Calculated properties

According to PET-OMAD-S (machine-learned potential), TiSi2C3 (P3m1) (at 15 GPa) has a volume of 10.5 Å³ per atom. At the PET-OMat-S (machine-learned potential) level, tetragonal Rh2Cu3 (I4/mmm) shows a volume of 12.9 Å³ per atom. At the PET-OMat-S (machine-learned potential) level, BaSrTe2 (P4/mmm) (+2% uniaxial strain along [001]) shows a volume of 42.1 Å³ per atom. At the DFT-PBEsol level, rhombohedral BaAuGe2 (R-3m) shows a volume of 24.0 Å³ per atom. At the DFT-PBEsol level, NbMo2Si6 (C222) (-2% biaxial strain in the (001) plane) shows a volume of 13.2 Å³ per atom. At the WC level, rhombohedral Sr2PdPt (R3m) shows a volume of 31.6 Å³ per atom. According to MACE-MPA-0+D3(BJ) (machine-learned potential), Ba3Sr3S2Se4 (C2) has a volume of 32.0 Å³ per atom. At the DFT-PBEsol level, tetragonal Na2CdSnTe4 (I-4) shows a volume of 37.3 Å³ per atom. At the r2SCAN+SOC level, cubic HfAuCu4 (F-43m) shows a volume of 13.6 Å³ per atom. At the AM05 level, hexagonal Zr5NbN6 (P-6m2) shows a volume of 11.6 Å³ per atom. At the HSE06+D3(BJ) level, 3R-TaS2 (R3m) (-2% uniaxial strain along [0001]) shows a volume of 17.9 Å³ per atom. As measured, unstrained TaS2 (Fmm2) has a volume of 35.06 Å³/atom (diffraction). According to SCAN, cubic BaNbO3 has a volume of 13.7 Å³ per atom. In experiments on BaNbO3 (Pm-3m), the volume is 13.18 Å³/atom (diffraction). According to DFT-PBEsol, orthorhombic Mo2Ru2CoIrSi6 (Fmm2) has a volume of 15.0 Å³ per atom. At the DFT-r2SCAN level, rhombohedral MgGa2SnO6 (R3) shows a volume of 10.4 Å³ per atom. At the DFT-HSE06 level, MoO3 (P6322) shows a volume of 11.7 Å³ per atom. In experiments on MoO3 (Pnma), the volume is 12.69 Å³/atom (diffraction). At the DFT-PBEsol level, NbAu3 (P4/mmm) shows a volume of 17.0 Å³ per atom.